crystal  symmetry  case  theory  remark  calculated Eg^dir [eV]  experiment
rock-salt barium sulfide  Fm-3m, #225  +0.8% biaxial strain in the (001) plane  HSE06  -  3.291  unstrained BaS (NaCl type, Fm-3m): smallest direct gap = 3.94 eV (single crystal, 2 K, direct gap at X point)
hexagonal RbSnAs  P63mc, #186  on the lattice of KSnAs  GW (G₀W₀@PBE)  doubtful: the step to a band edge, which was taken from another method's bands, may not hold here  0.663  -
hexagonal lanthanum oxide  P-3m1, #164  +2.4% biaxial strain in the (0001) plane  HSE06@PBE  -  5.842  La2O3 (C-form, Ia-3): optical gap = 5.6 eV (film, onset of strong absorption, UV absorption edge)
tetragonal barium orthogermanate  I4/mmm, #139  -  HSE06@PBE  -  4.441  -
trigonal SnSi2  P3m1, #156  -  PBE0  -  1.376  -
gallium arsenide  -  -  PBE0  -  1.931  band gap = 1.42 eV (300 K, bulk)
rhombohedral NaNCO  R3m, #160  -  r2SCAN+SOC  -  5.170  -
InAlN2  Pmc21  on the lattice of GaAlN2  LDA  -  2.121  Al0.5In0.5N (alloy, wurtzite, P63mc): optical gap = 2.56 eV (film, sputtered on sapphire, degenerate n-type 10^20-10^21 cm-3, Burstein-Moss shifted)
rhombohedral strontium nitride hydride  R-3m, #166  -1.2% uniaxial strain along [11-20]  PBE+D4  -  1.722  -
Au2S  Pn-3m  +1% biaxial strain in the (001) plane  TPSS  -  1.992  -
defect chalcopyrite cadmium thiogallate  -  -  HSE06@PBE  -  3.276  smallest direct gap = 3.25 eV (thiogallate, 300 K, forbidden transition, optical)
tetragonal zirconia  P42/nmc, #137  -  GW (G₀W₀@PBE)  -  5.680  ZrO2 (tetragonal, P42/nmc): smallest direct gap = 5.87 eV (film, nanostructure, 5 nm layers in Al2O3 nanolaminate, Al2O3 absorption subtracted, optical transmission and reflection)
calcium carbide-I  I4/mmm, #139  -1.5% uniaxial strain along [110]  PBE0@PBE  -  4.406  -
trigonal BeZnS2  P3m1, #156  -2% uniaxial strain along [0001]  PBE0@PBE  -  5.398  -
hexagonal LiBaAs  P-6m2, #187  at 1 GPa  WC  -  0.472  -
LiScS2  R-3m  -  PBE0  -  4.379  -
trigonal GeSi3  P3m1, #156  -  PBEsol  -  0.621  -
antifluorite potassium sulfide  -  +2% uniaxial strain along [111]  HSE06@PBE  -  3.517  -
CuAu-ordered GaAlN2  P-4m2  +1.6% biaxial strain in the (001) plane  PBE+D3(BJ)  -  2.830  -
2H-silicon carbide  P63mc, #186  -  PBE0  -  5.823  SiC (3C, F-43m): smallest direct gap = 6.0 eV (298 K)
elpasolite K2NaScF6  -  -  r2SCAN  -  7.868  -
cubic antiperovskite K3OI  -  at 6 GPa  PBEsol  -  1.518  -
β-cristobalite silica  I-42d, #122  at 8 GPa  HSE06@PBE  -  8.608  SiO2 (P42/mnm) at ambient pressure: optical gap = 8.75 eV (single crystal, 290 K, optical absorption threshold)
antifluorite lithium selenide  -  at 3 GPa  HSE06@PBE  -  4.803  -